DFT results

Q: What does optB88-vdW give for Cu3Sn (I4/mmm)?
A: The volume is 14.6 Å³ per atom.
Measurements on Cu3Sn (Cmcm) find a volume of 14.28 Å³/atom (293 K, diffraction).

Q: What does GAM give for ordered Rb2S0.5Se0.5 (P4/mmm, no. 123) ((001) plane strained biaxially by +1%) (remark: without LO-TO splitting)?
A: The top optical phonon is 145 cm⁻¹.

Q: What does r2SCAN+rVV10 give for CrIr5 (Cmmm, no. 65)?
A: The energy of formation is -0.15 eV per atom.

Task: estimate the r2SCAN meta-GGA result for ordered CdS0.2Se0.6Te0.2 (R3m, no. 160).
Answer: energy of formation -0.72 eV per atom

Q: What does SevenNet-l3i5 (machine-learned potential) give for CaLaPdZn2 (Imm2, no. 44) ((100) plane strained biaxially by +2.4%) (remark: without LO-TO splitting)?
A: The top optical phonon is 199 cm⁻¹.

Task: estimate the SCAN result for face-centered cubic Pt (+3% uniaxial deformation along [001]).
Answer: resistivity times mean free path, ρλ (in the basal plane) 3.573 10⁻¹⁶ Ω m², resistivity times mean free path, ρλ (along c) 3.636 10⁻¹⁶ Ω m², energy relative to the unstrained cell 5.341 meV/atom and uniaxial stress, positive in tension 4.560 GPa

Task: estimate the PET-MAD-S 1.6 (machine-learned potential) result for CsTlAg2Br3Cl (P1, no. 1).
Answer: bulk modulus 12 GPa

Q: What does r2SCAN+SOC give for Ba2Au (P-3m1, no. 164) (sheared by +4.5% between the [11-20] and [0001] axes)?
A: The density of states within about 0.2 eV of the Fermi level is 0.837 states/eV per atom, the mean Fermi velocity is 3.967 10⁵ m/s, the energy relative to the unstrained cell is 1.152 meV/atom and the shear stress is 0.164 GPa.

Q: What does DFT (PBEsol) give for KNa2SbO4 (I-42m, no. 121)?
A: The static permittivity is 7.7.

Q: What does PET-OMAD-S (machine-learned potential) give for Al4N3P (Pm, no. 6) ((001) plane strained biaxially by +1.5%) (remark: without LO-TO splitting)?
A: The top optical phonon is 699 cm⁻¹.

Task: estimate the r2SCAN meta-GGA result for CaLaZn3In (P3m1, no. 156) (in the unit cell of BaLaZn3In).
Answer: lowest optical phonon at the zone centre (negative if imaginary) 47.65 cm⁻¹

Q: What does r2SCAN meta-GGA give for MgNb2Ir3 (P4/mmm) (remark: without LO-TO splitting)?
A: The top optical phonon is 317 cm⁻¹.